formula, space group, case, method, result, experiment
Zr2TaS5Se, P3m1, lattice fixed to that of TaMo2S5Se, r²SCAN+D3(BJ), "near-Fermi-level density of states (DOS, window half-width ≈ 0.2 eV) 0.390 states/eV per atom", -
Hg4Cd3ZnMg4, P-43m, -, r2SCAN, calculated density 7.670 g cm⁻³; average distance from each atom to its closest neighbor 2.759 Å; a-axis length 6.557 Å; average of the 10 shortest interatomic distances from the Hg site 3.104 Å, -
PtSnHfSe3S3, P1, -, vdW-DF, hole eff. mass (directional harmonic avg.) 0.488 m_e, -
Ba2PdO4, Cmmm, -, PBEsol, ΔE_f -1.76 eV/atom, -
BiVNbTi, I4/mmm, "(100) biaxial strain, ε = +0.5%", PET-OMAD-S (machine-learned potential), wavenumber of the lowest-lying optical phonon at the Brillouin zone centre (negative if imaginary) 59.01 cm^-1, -
ZrCa2O4, Pbam, -, PBEsol, transverse acoustic velocity v_T in polycrystalline form 4.084 km/s; Θ_D (elastic) 575.4 K, -
Bi2BaO4, C2/m, pressure: 1.5 GPa, MACE-MPA-0+D3(BJ) (machine-learned potential), wavenumber of the lowest-lying optical phonon at the Brillouin zone centre (negative if imaginary) 41.47 cm^-1, -
baddeleyite (ZrO2), -, pressure: 10 GPa, PBEsol, mean atomic volume 10.9 Å^3/atom, ZrO2 (P21/c) at ambient pressure: volume 11.74 Å³/atom (diffraction)